* cadmium germanium nitride, film with its surfaces parallel to the (11-20) planes, slab thickness of about 8 Å, indexed in the ordered cell, Cd atoms nearest the surface replaced with Pb: PBE ionization potential 4.54 eV
* Pb2SSe (space group R-3m), (11-20) surface, 8.5 Å film: PBEsol ionization potential 4.66 eV
* rutile TiO2 (space group P42/mnm), (110) surface, 9.7 Å film: PBEsol ionization potential 7.28 eV; vs expt.: ionisation energy = 8.2 eV ((110) face)
* Sb2Se2Te (space group R-3m), isolated sheet, 2 layers thick: PBE+D4 ionization potential 5.07 eV
* orthorhombic strontium zirconium trioxide(100) surface (space group Pnma), 11.6 Å thick film: PBEsol ionization potential 5.92 eV
* Al2GaP2As(11-20) surface (space group P3m1), 5.9 Å thick film: LDA ionization potential 5.67 eV
* Zr2N2S (space group P63/mmc), (11-20) surface, 7.1 Å film: r2SCAN ionization potential 5.86 eV
* zirconium disulphide (space group P63/mmc), isolated sheet, layer number N = 1: PBE+D3(BJ) ionization potential 6.86 eV; vs expt.: ZrS2 (P-3m1): ionisation energy = 6.9 eV (single crystal, (001) face, photoemission threshold)
* GaAlNAs (space group P3m1), (11-20) surface, 5.4 Å film: r2SCAN ionization potential 5.33 eV
* M'-yttrium orthotantalate(010) surface, 10.8 Å thick film: PBEsol ionization potential 7.62 eV
* Cd3SeS2(110) surface (space group Cmc21), 18.8 Å thick film: HSE06@PBE ionization potential 6.53 eV
* TiPtSi2 (space group Pmn21), (100) surface, 3.6 Å film: PBE ionization potential 3.87 eV